{"compound": "KLaTe2", "space_group": "R-3m", "experiment": "volume = 38.36 Å³/atom (diffraction)", "method": "HSE06", "volume [Å³/atom]": 39}
{"compound": "YScAl2C2O2", "space_group": "R-3m", "method": "r2SCAN", "volume [Å³/atom]": 13}
{"compound": "NbPd2Te3", "space_group": "P21/m", "method": "r²SCAN+rVV10", "density [g/cm³]": 7.72, "energy above competing phases [meV/atom]": 12, "cohesive energy [eV/atom]": 4.30, "states at Fermi level [per eV per atom]": 0.47}
{"compound": "PaCu2In", "space_group": "Fm-3m", "method": "PBEsol", "resistivity at 300 K [μΩ cm]": 14}
{"compound": "BiRhTe", "space_group": "Pca21", "method": "r²SCAN+rVV10", "formation energy [eV/atom]": -0.4}
{"compound": "Ti2Si2O7", "space_group": "C2/m", "method": "r²SCAN+rVV10", "bulk modulus [GPa]": 180}
{"compound": "CaRhGe", "space_group": "P4/nmm", "method": "r2SCAN", "shear modulus [GPa]": 47, "Young's modulus [GPa]": 116}
{"compound": "β-WB", "space_group": "Cmcm", "experiment": "WB (I41/amd): bulk modulus = 381 GPa (powder, radial X-ray diffraction in a diamond anvil cell to 36 GPa)", "method": "r2SCAN", "bulk modulus [GPa]": 361}
{"compound": "Ba3Nb2S7", "space_group": "I4/mmm", "method": "r²SCAN, harmonic", "lowest optical phonon at Γ (negative if imaginary) by r2SCAN [cm⁻¹]": 45, "highest phonon at Γ without the LO shift by r2SCAN [cm⁻¹]": 378, "lowest phonon among the waves that double the cell (negative if imaginary) by r2SCAN [cm⁻¹]": 26, "most imaginary phonon (negative, or 0 if there is none) by r2SCAN [cm⁻¹]": 0, "top of the phonon spectrum by r2SCAN [cm⁻¹]": 468, "mean phonon frequency by r2SCAN [cm⁻¹]": 174}
{"compound": "SrCa(CO3)2", "space_group": "Pmc21", "method": "HSE06", "calculated least direct gap [eV]": 6.85, "calculated band gap with spin-orbit coupling [eV]": 6.79}
{"compound": "Mg2(BO3)F", "space_group": "Pnma", "system": "(110) surface", "method": "PBEsol", "surface energy [J/m2]": 0.9}
{"compound": "cubic Pb2MgWO6", "method": "G₀W₀@r²SCAN (with r²SCAN's spin-orbit coupling added)", "calculated least direct gap by G0W0 with spin-orbit coupling [eV]": 3.62, "calculated excess of the least direct gap over the band gap by G0W0 with spin-orbit coupling [eV]": 0.00}
{"compound": "ScMgZr", "space_group": "I4/mmm", "method": "r2SCAN", "volume [Å³/atom]": 25}
{"compound": "Ca4ZnO5", "space_group": "I4", "method": "PBEsol, with HSE06's band energies", "weighted electron mobility, the mobility times the density-of-states mass to the power 3/2 [cm²/(V s)]": 19, "electron mobility along c, where the crystal is tetragonal, trigonal or hexagonal [cm²/(V s)]": 76}
{"compound": "MgPd5Te (112)", "space_group": "P4/mmm", "method": "r2SCAN", "work function [eV]": 4.7}
{"compound": "Hg2Nb2O7 pyrochlore", "system": "gap: HSE06, wavelength: 589, thickness: 500", "method": "r²SCAN with independent particles and HSE06's gap", "spread of the onset of absorption between polarisations [eV]": 0.00, "absorption coefficient at 589 nm [per μm]": 0.00, "limiting solar efficiency of a film 500 nm thick [%]": 6.3, "electronic permittivity by independent particles": 5.90}